Calculated properties

- V6O5F19 (No. 1): HSE06 theoretical band gap 3.56 eV
- silver copper sulfide (No. 70): HSE06 theoretical band gap 1.11 eV; vs experiment: AgCuS (room-temperature orthorhombic (beta), Cmc21): band gap = 0.9 eV (optical diffuse reflectance)
- Al10Si2O19 (No. 6): GW (G₀W₀@r2SCAN) theoretical band gap 7.56 eV
- ScYRb2Te4 (No. 10): r2SCAN+rVV10 theoretical band gap 1.31 eV
- TlCsI2 (No. 123): HSE06 theoretical band gap 3.40 eV
- Y5LaSb6 (No. 12): HSE06 theoretical band gap 0.00 eV
- ThCe2Na3Se6 (No. 12): r2SCAN+rVV10 theoretical band gap 0.00 eV
- GaZn2Au2Sc (No. 164): r2SCAN theoretical band gap 0.00 eV
- Ag3KPo2 (No. 12): r2SCAN+rVV10 theoretical band gap 0.00 eV
- C3H6K2N10O4 (No. 2): HSE06 theoretical band gap 4.08 eV
- Tl4HfTe4 (R-3): HSE06 theoretical band gap 0.81 eV
- PaHoN2Se (No. 107): HSE06 (remark: 4f levels left out) theoretical band gap 2.57 eV
- Ca3La5Te8 (R-3m): r2SCAN+rVV10 theoretical band gap 0.00 eV
- UPa3K4N8 (No. 166): r2SCAN theoretical band gap 1.19 eV
- TiY2K3S6 (No. 12): HSE06 theoretical band gap 2.24 eV
- AuCuF5 (No. 2): r2SCAN theoretical band gap 0.79 eV